Compound; Symmetry; System; Functional; Cell volume per atom [Å3/atom]; experimental value
Ta₂Nb; I4/mmm, no. 139; -; WC; 17.7; -
SrZrO₃; R3̄, no. 148; -; vdW-DF3-opt1; 14.7; SrZrO3 (Pnma): volume 13.79 Å³/atom (diffraction)
Hf2AuNi; Amm2; -; DFT-PBEsol; 17.7; -
antifluorite Mg₂Si; -; -3.6% uniaxial deformation along [001]; PET-MAD-S 1.6 (machine-learned potential); 20.6; unstrained Mg2Si (Fm-3m): volume 21.34 Å³/atom (diffraction)
AgGaSe2; P-4m2; -; DFT-r2SCAN; 24.8; AgGaSe2 (I-42d): volume 24.26 Å³/atom (diffraction)
Al₂SnO₅; Cmcm, no. 63; -; rigid-ion Morse (force field); 10.8; -
ordered Rb₁.₅K₀.₅Po; P4̄m2, no. 115; -; DFT-PBEsol; 51.8; -
SrZrGe₂O₇; C2, no. 5; -; DFT-PBEsol; 13.9; -